Calculated properties

1. ZrAuIn in F-43m: PBEsol on HSE06 bands + SOC directionally averaged electron mobility at 300 K 493.1 cm² V⁻¹ s⁻¹, mean μ_e in the strained plane at 300 K 493.1 cm² V⁻¹ s⁻¹, 300 K electron mobility, perpendicular to the plane of strain 493.1 cm² V⁻¹ s⁻¹, orientation-averaged mobility of holes at 300 K 69.13 cm² V⁻¹ s⁻¹, hole mobility at 300 K averaged over directions in the strained plane 69.13 cm² V⁻¹ s⁻¹, hole mobility μ_h normal to the plane of strain at 300 K 69.13 cm² V⁻¹ s⁻¹
2. rhombohedral Bi2Se3 in R-3m: DFT (LDA) mean atomic volume 27.2 Å^3/atom [experiment: volume 28.38 Å³/atom (diffraction)]
3. LaRu in Pm-3m: DFT-PBEsol (remark: without LO-TO splitting) top zone-centre optical mode 102 cm⁻¹
4. Au2HgSiS3Se in Cm: hybrid DFT (HSE06) mean Au-site bond distance (CN = 4) 2.693 Å